DFT results

Q: What does GGA-PBE give for nickeline (NiAs) (ε_biax = +1% in the (10-10) plane)?
A: The cell volume per atom is 14.8 Å3/atom.
Experiment gives unstrained NiAs (P63/mmc) a volume of 14.07 Å³/atom (diffraction).

Q: What does PET-MAD-S 1.6+D3(BJ) (machine-learned potential) give for ordered Ga1.5Al0.5O3 (space group #8) (pressure: 4 GPa)?
A: The cell volume per atom is 10.0 Å3/atom.

Task: estimate the PBE+D3(BJ) result for HfZr3Se8 (space group P-3m1).
Answer: cell volume per atom 24.3 Å3/atom

Q: What does r²SCAN give for CdHgSSe (space group #25)?
A: The cell volume per atom is 27.5 Å3/atom.

Task: estimate the PBE+D3 result for MgZnSn2O6 (space group #146) (ε_biax = +2% in the (0001) plane).
Answer: cell volume per atom 12.1 Å3/atom

Task: estimate the r²SCAN result for CaCN2 (space group #166) (ε_biax = +0.5% in the (0001) plane).
Answer: cell volume per atom 14.6 Å3/atom
When unstrained CaCN2 (R-3m) is measured, the volume is 14.54 Å³/atom (diffraction).

Task: estimate the GGA-PBEsol result for Hf2ZrSnO8 (space group #1) (+1.6% [001] uniaxial strain).
Answer: cell volume per atom 11.7 Å3/atom

Q: What does GGA-PBEsol give for B2 YCu?
A: The cell volume per atom is 20.1 Å3/atom.

Q: What does SevenNet-l3i5 (machine-learned potential) give for Ca2CuFeO4 (space group P4/mmm) (+3.6% biaxial strain in the (001) plane)?
A: The cell volume per atom is 13.2 Å3/atom.

Q: What does SevenNet-0 (machine-learned potential) give for Li6NBr3 (space group #225) (pressure: 4 GPa)?
A: The cell volume per atom is 16.3 Å3/atom.
Experiment gives Li6NBr3 (Fm-3m) at ambient pressure a volume of 17.59 Å³/atom (diffraction).

Task: estimate the BLYP result for Cu2CdWO4 (space group I4mm) (at 4 GPa).
Answer: cell volume per atom 15.7 Å3/atom

Task: estimate the GGA-PBEsol result for IrCoAl2 (space group #123).
Answer: cell volume per atom 12.4 Å3/atom

Q: What does GGA-PBE give for LiLaPbP2 (space group #47) (ε_biax = -1.5% in the (001) plane)?
A: The cell volume per atom is 21.7 Å3/atom.

Task: estimate the Buckingham (force field) result for anatase TiO2 (ε_biax = +0.75% in the (001) plane).
Answer: cell volume per atom 11.4 Å3/atom
Experimentally, unstrained TiO2 (I41/amd) has a volume of 11.17 Å³/atom (diffraction).

Task: estimate the PET-OMAD-S (machine-learned potential) result for WSe3 (space group #14).
Answer: cell volume per atom 22.1 Å3/atom

Q: What does GGA-PBEsol give for InVO3 (space group #161)?
A: The cell volume per atom is 11.0 Å3/atom.

Task: estimate the GFN1-xTB (tight binding) result for ordered Ge0.125Si0.875 (space group #38) (pressure: 1.5 GPa).
Answer: cell volume per atom 21.9 Å3/atom

Task: estimate the GGA-PBEsol result for Sn2Ge3Si3 (space group Cm) (-1.2% uniaxial strain along [100]).
Answer: cell volume per atom 24.2 Å3/atom

Q: What does LDA give for ScIn2GaO6 (space group #146)?
A: The cell volume per atom is 11.4 Å3/atom.

Q: What does GGA-PBEsol give for Ru3IrO8 (space group #12) (ε_biax = +0.75% in the (001) plane)?
A: The cell volume per atom is 10.4 Å3/atom.

Task: estimate the PET-OMAD-S+D3(BJ) (machine-learned potential) result for YInAl2O6 (space group #155).
Answer: cell volume per atom 9.8 Å3/atom

Task: estimate the GFN1-xTB (tight binding) result for Ga6AlInP8 (space group Pm) (+1.6% uniaxial strain along [010]).
Answer: cell volume per atom 22.8 Å3/atom

Q: What does GGA-PBEsol give for Li2NbSe2 (space group #115) (ε_biax = +0.8% in the (001) plane)?
A: The cell volume per atom is 20.3 Å3/atom.

Q: What does GGA-PBE give for La2SSe2 (space group #187)?
A: The cell volume per atom is 35.1 Å3/atom.